Zr3CuZn2 (space group P4mm) by DFT (PBEsol) → resistivity at 300 K 55 μΩ cm
SrAlSi2 (space group P-3m1) by DFT (PBEsol) → resistivity at 300 K 47 μΩ cm
SrMg6Al2 (space group P4/mmm) by r2SCAN meta-GGA → resistivity at 300 K 11 μΩ cm
BaZn (space group R-3m) by DFT (PBEsol) → resistivity at 300 K 41 μΩ cm
intermetallic Hf3Ni (space group P4/mmm, No. 123) by DFT (PBEsol) → resistivity at 300 K 40 μΩ cm
intermetallic RuNiGaMg (space group Pmmm, No. 47) by r2SCAN meta-GGA → resistivity at 300 K 9 μΩ cm
Hf2MoSb (space group P4/mmm) by DFT (PBEsol) → resistivity at 300 K 30 μΩ cm
D1a MoNi4 by r2SCAN meta-GGA → resistivity at 300 K 34 μΩ cm [experiment: resistivity 48 μΩ cm (298 K)]
zirconium vanadium silicide Zr2VSi2 (space group P4/mbm, No. 127) by DFT (PBEsol) → resistivity at 300 K 20 μΩ cm
titanium tantalum silicide TiTa2Si2 (space group P4/mbm, No. 127) by r2SCAN meta-GGA → resistivity at 300 K 26 μΩ cm
IrPd (space group R-3m) by DFT (PBEsol) → resistivity at 300 K 9 μΩ cm
intermetallic YRu (space group P6_3/mmc, No. 194) by r2SCAN meta-GGA → resistivity at 300 K 8 μΩ cm